DFT results

formula  space group  method  remark  formation energy from the elements [eV/atom]  measured
MgCd₂S₂Se  I4̄m2, #119  DFT (PBEsol)  -  -0.86  -
Lu2O2S  P63/mmc  DFT (r2SCAN)  -  -3.48  -
CdHg₃STe₃  Amm2, #38  DFT (r2SCAN)  -  -0.29  -
Al₃NPAs  P3m1, #156  PET-OMAD-S (machine-learned potential)  -  -0.50  -
CsNaIn₂O₂  Cm, #8  MACE-MPA-0 (machine-learned potential)  -  -1.07  -
Ti6Ga2As  P-62m  OFR2  -  -0.59  -
filled β-cristobalite-type CsTaN₂  -  DFT (PBEsol)  -  -0.97  -
LiAgTa₂Se₆  R3, #146  MACE-MPA-0 (machine-learned potential)  -  -0.55  -
Cd₃STe₂  P6₃mc, #186  DFT (r2SCAN)  -  -0.61  -
AuSn  Cmcm  r²SCAN-L  doubtful: it includes the strain energy of another functional's geometry  -0.07  AuSn (P63/mmc): formation enthalpy -30.51 kJ/mol (273 K, liquid-metal solution calorimetry)
NaCu₂AsTe₄  I4̄2m, #121  PET-OMat-S (machine-learned potential)  -  -0.15  -
Pb₄SnTe₅  C2/m, #12  hybrid DFT (HSE06)  -  -0.43  -
Rh₃NiAl₄  P4/mmm, #123  BEEF-vdW  -  -0.97  -
MgNbPt2  P4/mmm  r²SCAN-L  -  -0.75  -
InAlB₂Sb₄  Pmm2, #25  PET-MAD-S 1.6 (machine-learned potential)  -  0.25  -
Ba₂GeAl  R3m, #160  PET-OMAD-S (machine-learned potential)  -  -0.40  -
Cs₂AcLaSe₄  P2/m, #10  r²SCAN+SOC  -  -2.10  -
ZrCu₂Ge  P6₃/mmc, #194  DFT (PBEsol)  -  -0.37  -
Zr₃MoN₄  Pmm2, #25  PET-OMat-S (machine-learned potential)  -  -1.37  -
Be₂Hg₂STe₃  Pmm2, #25  DFT (r2SCAN)  -  -0.32  -
Ba₃Zn₃SbAs₂H₃  R3, #146  PBEsol+D3(BJ)  -  -0.74  -
In₆Te₃SeS₂  P1, #1  PBEsol+D3  doubtful: it includes the strain energy of another functional's geometry  -0.43  -
Sr₂TlInCl₆  R3, #146  DFT (r2SCAN)  -  -2.10  -
Ag2ZnPbTe4  I-42m  DFT (r2SCAN)  -  -0.22  -
Hf₃ZrSe₈  P2/m, #10  DFT (r2SCAN)  -  -1.43  -
RbLaPbF₆  P3, #143  DFT (r2SCAN)  -  -3.52  -
Pb₆S₅Te  C2/m, #12  SCAN  doubtful: it includes the strain energy of another functional's geometry  -0.57  -
KAs₃  I4/mcm, #140  DFT (r2SCAN)  doubtful: it relaxed to a cell whose proportions differ from the given one's by over 8%  0.10  -
CdAlF₆  R3̄, #148  vdW-DF2  doubtful: it includes the strain energy of another functional's geometry  -2.75  -
Ti₂RuAl  Immm, #71  MS0  -  -0.53  -
AgCd₂AlSe₄  I4̄2m, #121  OFR2  -  -0.66  -
TiNiAl₂  P4/mmm, #123  DFT (PBEsol)  -  -0.49  -